Simulation summary

r2SCAN gives Ca<sub>6</sub>Cd<sub>2</sub>N (Fm-3m, #225) a cell volume per atom of 28.6 Å^3/atom. r2SCAN gives La<sub>2</sub>Co<sub>2</sub>Pb (R-3m, #166) a cell volume per atom of 30.0 Å^3/atom. PET-MAD-S 1.6 (machine-learned potential) predicts that Ta4SnC2Se (P-6m2) has a cell volume per atom of 15.1 Å^3/atom. r2SCAN gives VWTa2C4 (R-3m) a cell volume per atom of 10.5 Å^3/atom. r2SCAN+D3(BJ) predicts that C<sub>5</sub>FeO<sub>5</sub> (C2/c, #15) (at 1 GPa) has a cell volume per atom of 13.9 Å^3/atom. In the lab, C5FeO5 (C2/c) at ambient pressure shows a volume of 16.01 Å³/atom (diffraction). OFR2 gives In3Ga4AlAs8 (Pm) a cell volume per atom of 24.5 Å^3/atom. GFN1-xTB (tight binding) gives Nb8Mn (I4/mmm) a cell volume per atom of 18.1 Å^3/atom. PET-OMat-S (machine-learned potential) gives Ta<sub>2</sub>Ni<sub>12</sub>AlGa (I4/mmm, #139) a cell volume per atom of 11.8 Å^3/atom. PET-OMAD-S (machine-learned potential) predicts that Sc<sub>5</sub>RhCu<sub>4</sub> (P4/mmm, #123) has a cell volume per atom of 16.4 Å^3/atom. PET-OMat-S (machine-learned potential) predicts that tetragonal U<sub>3</sub>Si (ε<sub>biax</sub> = +0.8% in the (100) plane) has a cell volume per atom of 19.3 Å^3/atom. Experimentally, unstrained U3Si (I4/mcm) has a volume of 19.77 Å³/atom (diffraction). WC predicts that TiO<sub>2</sub> (P6<sub>3</sub>/mmc, #194) has a cell volume per atom of 24.0 Å^3/atom. As measured, TiO2 (P42/mnm) has a volume of 10.41 Å³/atom (diffraction). PET-MAD-S 1.6 (machine-learned potential) predicts that Pd<sub>4</sub>Ag<sub>5</sub> (C2/m, #12) (ε<sub>biax</sub> = -0.75% in the (001) plane) has a cell volume per atom of 16.1 Å^3/atom. PET-MAD-S 1.6 (machine-learned potential) gives In2SbAs (P-6m2) (at 4 GPa) a cell volume per atom of 24.3 Å^3/atom. r2SCAN+rVV10 gives AlSbSe (Cm, #8) a cell volume per atom of 29.6 Å^3/atom. PET-OMat-S (machine-learned potential) gives SrZn2Au2Al2 (R-3m) a cell volume per atom of 21.0 Å^3/atom. PBEsol predicts that MnWP<sub>2</sub> (P6<sub>3</sub>/mmc, #194) has a cell volume per atom of 13.2 Å^3/atom. PBEsol gives Pb<sub>2</sub>ZnSTe<sub>2</sub> (I4/mmm, #139) (at 4.5 GPa) a cell volume per atom of 26.7 Å^3/atom. r2SCAN gives MgCd<sub>2</sub>SSe<sub>2</sub> (P3m1, #156) a cell volume per atom of 21.3 Å^3/atom. PBEsol+D3(BJ) predicts that Li<sub>2</sub>CaMgCl<sub>6</sub> (R3, #146) has a cell volume per atom of 20.2 Å^3/atom. PBEsol gives ordered Hf<sub>0.5</sub>Ti<sub>0.5</sub>Ag<sub>5</sub> (I4/mmm, #139) (+1% axial strain in the [001] direction) a cell volume per atom of 17.0 Å^3/atom. r2SCAN gives ZrAu3 (Pmmn) (+1.5% biaxial strain in the (010) plane) a cell volume per atom of 18.5 Å^3/atom. PBEsol predicts that RbKNaCuF6 (F-43m) has a cell volume per atom of 14.4 Å^3/atom. rVV10 predicts that Xe (Fm-3m, #225) (initial space group R-3m) (remark: doubtful: two programs disagree under rVV10) has a cell volume per atom of 54.4 Å^3/atom. PBEsol predicts that CaLa<sub>2</sub>TiO<sub>6</sub> (R-3, #148) has a cell volume per atom of 13.4 Å^3/atom.